| Formula | Space group | Case | lab value | Functional | Result |
|---|---|---|---|---|---|
| Cl1 F2 Na1 | C2/m, No. 12 | - | - | hybrid DFT (HSE06) | calculated min. direct gap 4.534 eV |
| O2 Sr1 Zn1 | Pnma, No. 62 | P = 8 GPa | O2 Sr1 Zn1 (Pnma): band gap = 3.95 eV (nanostructure, optical absorption edge) | B3LYP | calculated min. direct gap 4.355 eV |
| GaPO4 | I-4 | +1.5% uniaxial strain along [110] | unstrained GaPO4 (P3121): band gap = 7.1 eV | GLLB-SC | calculated min. direct gap 8.724 eV |
| Ca3Se2Te | P-3m1 | - | - | SOGGA | C13 32.77 GPa; C33 79.28 GPa; C44 39.70 GPa; Poisson's ratio (Voigt–Reuss–Hill average) 0.233; isotropic aggregate VP 4.651 km/s; polycrystalline transverse sound velocity 2.743 km/s |
| Ag4Br3I | Pm-3m | - | AgBr0.75I0.25 (alloy, Fm-3m): band gap = 2.45 eV (4.2 K, analysis of the indirect optical absorption edge) | PBE0 | calculated band gap 2.44 eV |
| Au1 Ca1 Sb1 | P63mc, No. 186 | +2.4% [1-100] uniaxial strain | - | DFT (PBEsol) | DOS within ~0.2 eV of EF 0.069 states/eV per atom; strain energy Es 3.473 meV/atom; longitudinal stress in uniaxial tension (+) or compression (−) 1.906 GPa |
| BaSiF6 | R-3m | - | - | hybrid DFT (HSE06) | calculated band gap 10.04 eV |
| C1 Co3 Pd1 | Pm-3m, No. 221 | - | - | N12 | softest optical mode frequency at q = 0 (negative if unstable) 18.97 cm^-1 |
| C4 Hf1 Mo1 Ti2 | P2/m, No. 10 | - | - | DFT (r2SCAN) | ρ_calc 8.107 g cm⁻³; mean distance to the closest neighbouring atom 2.181 Å; unit cell dimension a 5.390 Å; lattice parameter b 3.116 Å; unit-cell parameter c 5.402 Å; angle between the a and c axes of the conventional cell 109.2 ° |
| SrRh2P2 | P3221 | - | - | DFT (r2SCAN) | mean atomic volume 18.5 Å^3/atom |
| ordered Mg0.5Cd0.5Se | Cm, No. 8 | - | - | SOGGA | mean atomic volume 26.9 Å^3/atom |
| chalcopyrite AgAlS2 | I-42d | - | volume = 20.80 Å³/atom (diffraction) | TPSSh | mean atomic volume 21.4 Å^3/atom |